Calculated properties

PET-OMAD-S (machine-learned potential) gives LaIrIn₄ (Pmma, no. 51) a mean atomic volume of 22.9 Å^3/atom. r2SCAN gives a neutral bromine vacancy (VBr) (site 2 of 2) in KNaSr₂Br₆ (R3, no. 146) (30-atom cell) a M_tot per cell of 1 μ_B and a maximum local spin moment of 0.059 μ_B. r2SCAN predicts that Sn₅Se₇ (C2/m, no. 12) has an a-axis length of 13.46 Å, a b lattice parameter of 4.013 Å, a unit-cell parameter c of 12.68 Å and a lattice angle β of the conventional cell of 103.8 deg. LDA predicts that the (100) face of MgCdS₂ (Pna2₁, no. 33) (7.1 Å film) has an electron affinity of 4.19 eV. MACE-MPA-0 (machine-learned potential) predicts that Na substituting for Al in NiAs-type AlAs (P63/mmc) (1 in 18) has a ΔE_sub of 0.66 eV. r2SCAN predicts that gallium substituting for aluminum (GaAl) (site 3 of 4) in CaY₃Al₈ (R3m, no. 160) (1 in 32) has an a-axis length of 5.571 Å, a unit-cell parameter c of 27.26 Å, an average distance from the dopant site to its 6 nearest neighbors of 2.790 Å and a per-atom volume change ΔV/V0 of -0.177 %. r2SCAN predicts that the (101) face of W₂Co (I4/mcm, no. 140) (3.7 Å film) has a surface energy of 3.47 J m-2. r²SCAN+D3(BJ)-ATM gives the (100) surface of SnTaO3 (C2) (10.3 Å film) an ionization energy of 5.84 eV. HSE06 predicts that lead substituting for silver (PbAg) in Ag₂HgSnSe₂Te₂ (C2, no. 5) (1 in 8) has a theoretical largest eigenvalue gap in the neighborhood of the Fermi level of 0.433 eV and a theoretical highest occupied to lowest unoccupied eigenvalue gap of 0.000 eV. OFR2 predicts that Ni substituting for Pt (9-fold site) in HfPtAl (P-62c) (1 in 12) (remark: doubtful: it includes the strain energy of another functional's geometry) has a ΔE_sub of 1.14 eV. LDA predicts that tellurium substituting for sulfur (TeS) in dihafnium sulfide (P6₃/mmc, no. 194) (1 in 8) has a near-Fermi-level density of states (DOS, window half-width ≈ 0.4 eV) of 0.476 states/eV per atom. optB88-vdW predicts that silver substituting for gold (AgAu) in Mg₃Au (P31m, no. 157) (1 in 18) has a near-Fermi-level density of states (DOS, window half-width ≈ 0.4 eV) of 0.282 states/eV per atom. r2SCAN gives platinum substituting for copper (PtCu) in infinite-layer SrCuO₂ (P4/mmm, no. 123) (1 in 8) a near-Fermi-level density of states (DOS, window half-width ≈ 0.4 eV) of 0.293 states/eV per atom. PBEsol gives the (001) surface of WRu12 (Im-3) (7.1 Å film) an electron work function of 4.89 eV. HSE12s predicts that the (100) face of YIrSi₃ (I4mm, no. 107) (8.3 Å film) (remark: doubtful: it includes the strain energy of another functional's geometry) has a surface energy of 1.39 J m-2. r²SCAN+SOC gives a neutral Te interstitial in MgZn6Te7 (R3m) (42-atom cell, from the pure elements) (remark: doubtful: it includes the strain energy of another functional's geometry) an E_form of 1.90 eV. LDA predicts that a neutral barium vacancy (VBa) (site 1 of 2) in Ba₃NbFe₂O₉ (P-3m1, no. 164) (30-atom cell) has a M_tot per cell of 14.94 μ_B and a maximum local spin moment of 2.951 μ_B. BLYP gives the (100) face of Hf₂Al (I4/mcm, no. 140) (16.9 Å film) a near-Fermi-level density of states (DOS, window half-width ≈ 0.2 eV) of 0.986 states/eV per atom. When MgZn2O3 (alloy, P63mc) is measured, the band gap is 3.99 eV (film, optical transmission). r2SCAN predicts that the (010) surface of MgZn2O3 (Cc) (4.8 Å film) has a theoretical smallest valence-to-conduction band gap at the same k-point of 2.297 eV. LDA gives the (11-20) face of SrBeAsH (P3m1, no. 156) (9.9 Å film) an electron affinity of 3.16 eV. HSE12s predicts that Ti3Cu2Ga (P4/mmm) has a theoretical VBM–CBM gap of 0.00 eV. r2SCAN predicts that the (110) face of TaPd (P4/mmm, no. 123) (7.9 Å film) has an electron work function of 4.34 eV. r2SCAN gives Sc₈SnGe₃N₂ (Amm2, no. 38) a ρ_calc of 4.565 g/cm3, a ⟨dNN⟩ of 2.391 Å, an a-axis length of 6.046 Å, a b lattice parameter of 6.044 Å, a unit-cell parameter c of 14.42 Å and an average distance from Sn to its 9 nearest neighbors of 3.011 Å. LDA gives VMo₄ (C2/m, no. 12) a near-Fermi-level density of states (DOS, window half-width ≈ 0.2 eV) of 0.549 states/eV per atom.